Simulation summary

formula & symmetry & case & theory & remark & result & measured \\
\hline
SrPb₂Sn & P4/mmm, No. 123 & wavelength: 532, thickness: 10 & DFT (PBEsol) & - & C* (CIE L*C*h) 2; planar-surface αs 19 %; T_vis (daylight, 10 nm thick film) 22 %; width of the hyperbolic energy window 0.00 eV; difference in %R between polarizations (λ = 532 nm) 1 points & - \\
LiAgMoO₄ & Imma, No. 74 & - & r2SCAN meta-GGA & - & calculated electronic band gap 2.5 eV & - \\
NaY(IO₃)₄ & Cc, No. 9 & - & r2SCAN+rVV10 & - & lowest zone-centre optical mode frequency 42 1/cm; highest optical phonon frequency for q → 0 including the nonanalytic term 852 1/cm; smallest principal static dielectric constant 10.25 & - \\
ZrAs & Fm-3m & - & r2SCAN meta-GGA & - & cell volume per atom 20 Å³ per atom & ZrAs (P63/mmc): volume = 20.16 Å³/atom (diffraction) \\
AgScTe₂ & P3m1, No. 156 & - & HSE06+D3 & - & calculated electronic band gap 1.1 eV & - \\
HfHCl & R-3m, No. 166 & - & r2SCAN+rVV10 & - & density ρ 7.88 g/cc; energy relative to competing phases -9 meV per atom; E_coh 4.68 eV per atom; D(EF) 0.08 per eV per atom & - \\
Th2RuZn & Amm2 & - & r2SCAN meta-GGA & - & energy relative to competing phases 52 meV per atom; D(EF) 0.74 per eV per atom & - \\
Li₆CaMg₂Cu & R-3m, No. 166 & - & a learned potential, which relaxed it where DFT didn't & - & average atomic volume at the MLIP-relaxed geometry 21.13 Å³ per atom; formation energy after relaxation with a machine-learned potential only 0.007 eV per atom; ML-potential energy above competing phases at the potential's own optimised structure 53 meV per atom & - \\
HfW₂N & P4/nmm, No. 129 & - & r2SCAN meta-GGA & - & magnetic moment per atom 0.0 Bohr magnetons per atom & - \\
MnCrTe2Cl & R3m & - & r2SCAN+rVV10 & the magnetic order is undecided & magnetic moment per atom 1.6 Bohr magnetons per atom & - \\
anti-Th3P4-type Pr₄As₃ & - & - & PBEsol, Reuss's bound at 300 K & - & PBEsol Reuss bulk modulus KR at 300 K 70 GPa & - \\
Pb₂HgBr₆ & R-3, No. 148 & - & r2SCAN meta-GGA & - & maximum eigenvalue of the hole effective-mass tensor 2.48 mₑ; splitting between the top two valence bands at the VBM 0.24 eV; closest approach in energy of the next band to the lowest conduction band in the vicinity of the CBM 0.86 eV; smallest separation ΔE_min to the next band for near-edge hole states 0.04 eV; average effective mass of the heavier carrier (r2SCAN) 3.50 mₑ; average effective mass m* of the heavier carrier relative to that of the lighter carrier, calculated with r²SCAN 1.52 & - \\
Rb3Li2Zn2Te7 & C2/m & - & r2SCAN+rVV10 & - & formation enthalpy -0.8 eV per atom & - \\
Li₁₅Cu₈Si₆ & P-3, No. 147 & wavelength: 633, thickness: 10 & r2SCAN, from the optical spectrum & - & intraband plasma energy ħω_p 4.31 eV & - \\
bismuth antimonide (BiSb) & R-3m, No. 166 & - & r2SCAN+rVV10 & - & cell volume per atom 33 Å³ per atom & - \\
Ge6Si & R-3 & - & r2SCAN+rVV10 & - & density ρ 4.96 g/cc; energy relative to competing phases 4 meV per atom; E_coh 4.17 eV per atom & - \\
gamma-indium(II) selenide & R3m, No. 160 & - & r2SCAN+rVV10 & - & calculated EP at the smallest direct gap 3.09 eV; calculated energy of the absorption threshold above the fundamental gap 0.23 eV & - \\
defect chalcopyrite cadmium indium telluride & I-4, No. 82 & start: r²SCAN & G0W0@r2SCAN & - & lowest direct QP gap from one-shot GW starting from r2SCAN 1.87 eV; difference between the direct and fundamental band gaps (G0W0 from r2SCAN) 0.00 eV & smallest direct gap = 1.25 eV (293 K, unpolarized, optical absorption) \\
RbPt₂B & P4/mmm, No. 123 & wavelength: 633, thickness: 10 & DFT (PBEsol) & - & lowest of the three principal plasma energies 1.05 eV; optical reflectance for 633 nm light 34 %; plasmonic quality factor −ε1/ε2 at 633 nm 0.00; lightness index L* 66; a* value 1; b* value -4 & - \\
tin(II) oxide (SnO) & P2₁/c, No. 14 & - & r2SCAN meta-GGA & - & magnetic moment per atom 0.0 Bohr magnetons per atom & - \\
NaCu₄P₂ & R-3m, No. 166 & - & r2SCAN+rVV10 & - & cell volume per atom 15 Å³ per atom & - \\
AsTe₂O₆F & Pmn2₁, No. 31 & - & r2SCAN meta-GGA & - & optical dielectric constant 3.85 & - \\
alpha-trimagnesium diantimonide & - & - & r2SCAN+rVV10 & - & averaged effective mass of the heavier carrier type (electron or hole) 0.28 mₑ & - \\
Pt5SiH2 & P4/mmm & - & r2SCAN meta-GGA & - & magnetic moment per atom 0.0 Bohr magnetons per atom & - \\